DFT results

We ran r2SCAN+D3(BJ) on AgNCO [Cmcm] (-2% biaxial strain in the (100) plane) and found that its lattice constant a is 3.927 Å, its lattice parameter b is 10.70 Å, its lattice parameter c is 5.706 Å, its D_calc is 4.151 g/cm3, its average nearest-neighbor distance is 1.433 Å and its minimum first-shell distance around O is 1.230 Å. Measurements on AgNCO (Cmcm) find a = 3.88, b = 10.752, c = 5.804 Å (crystal structure redetermination, on the paper's own axes). Measurements on unstrained AgNCO (orthorhombic, Cmcm) find a density of 4.107 g/cm³ (single crystal, X-ray density, X-ray diffraction).
We ran PET-MAD-S 1.6 (machine-learned potential) on HgZn2S2Te [P3m1, No. 156] and found that its G_VRH is 20.29 GPa, its E_Hill is 54.43 GPa, its elastic constant C11 is 83.06 GPa, its elastic constant C12 is 42.09 GPa, its elastic constant C13 is 38.97 GPa and its elastic constant C33 is 111.0 GPa.
We ran DFT (PBEsol) on Rb2AuBr [R-3m, No. 166] (remark: doubtful) and found that its hole eff. mass (directional harmonic avg.) is 3.229 m₀.
We ran DFT (PBEsol) on SrCaNCl [R-3m] and found that its formation energy from the elements is -1.6 eV/atom.
When ordered InAs0.25Sb0.75 [P3m1, No. 156] is calculated with DFT-LDA, the average volume per atom is 32 Å³/atom.
When TiNbGe [P4/nmm, No. 129] is calculated with DFT-LDA (remark: doubtful: it includes the strain energy of another functional's geometry), the energy relative to the P-62m phase is 46.69 meV per atom.
We ran WC on Zr2Zn3Ge [Pmm2, No. 25] and found that its average volume per atom is 17 Å³/atom.
We ran HSE06 hybrid DFT on CuInTe2 [I-42d] and found that its average volume per atom is 31 Å³/atom. Measurements on it find a volume of 29.33 Å³/atom (diffraction).
When CaLiYIn [F-43m, No. 216] is calculated with DFT (PBEsol), the formation energy from the elements is -0.3 eV/atom.
When Hf2ZrS2Se2Te2 [C2/m] is calculated with r2SCAN+D3(BJ), the calculated band-gap energy is 0.0 eV.
When ZnPbSn2P3Sb [P1, No. 1] (-1% isotropic strain within the (100) plane) is calculated with GAM, the average volume per atom is 29 Å³/atom.
When TaNb2CN2 [Cm, No. 8] is calculated with r2SCAN+SOC, the calculated band-gap energy is 0.0 eV.
When MgFe2O3 [C2/m, No. 12] is calculated with optPBE-vdW (remark: not the ground state), the average DOS within approximately ±0.4 eV of the Fermi level is 0.554 states/eV per atom and the maximum local spin moment is 3.383 Bohr magnetons.
We ran HSE06 hybrid DFT on SrMgZnAgSi2 [Cm, No. 8] and found that its average DOS within approximately ±0.4 eV of the Fermi level is 0.280 states/eV per atom.
When InSeH [P-1, No. 2] (same cell size and shape as AuSeH) is calculated with rVV10, the lowest optical phonon frequency at Γ (imaginary shown as negative) is -300.9 cm^-1.
We ran PET-OMat-S (machine-learned potential) on TiPt5P [P4/mmm, No. 123] and found that its elastic constant C44 is 60.60 GPa, its polycrystalline Poisson's ratio ν (Hill average) is 0.350, its polycrystalline longitudinal sound velocity is 4.359 km s⁻¹, its transverse sound velocity v_t of the polycrystalline aggregate is 2.092 km s⁻¹ and its Debye temperature from elastic constants is 281.0 K.
We ran TASK on zinc-blende SiGe [F-43m] (+2.25% uniaxial strain along [110]) and found that its calculated minimum direct energy gap is 2.331 eV.
We ran r2SCAN+D3(BJ)-ATM on TeSe3O [P1] (+1% biaxial strain in the (010) plane) and found that its average volume per atom is 26 Å³/atom.
When ordered Sn0.25Ge0.5Si0.25O2 [C2/m, No. 12] is calculated with HSE06 hybrid DFT, the electron band mass is 0.30 m₀.
We ran DFT (PBEsol) on Y2SnTe4 [C2/m, No. 12] and found that its transverse sound velocity v_t of the polycrystalline aggregate is 1.713 km s⁻¹ and its Debye temperature from elastic constants is 175.1 K.
When TiMo2B4 [Immm, No. 71] is calculated with r2SCAN meta-GGA, the D_calc is 7.059 g/cm3, the average nearest-neighbor distance is 2.012 Å, the lattice constant a is 3.069 Å, the lattice parameter b is 3.163 Å, the lattice parameter c is 13.72 Å and the average of the 7 shortest interatomic distances from the Mo site is 2.346 Å.
We ran r2SCAN meta-GGA on Zr6InSi [Pm-3, No. 200] and found that its average volume per atom is 21 Å³/atom.
When Rb2K2HgP2 [R-3m, No. 166] is calculated with DFT (PBEsol), the formation energy from the elements is -0.4 eV/atom.
When tetragonal scheelite BiVO4 is calculated with DFT (PBEsol), the calculated minimum direct energy gap is 2.165 eV.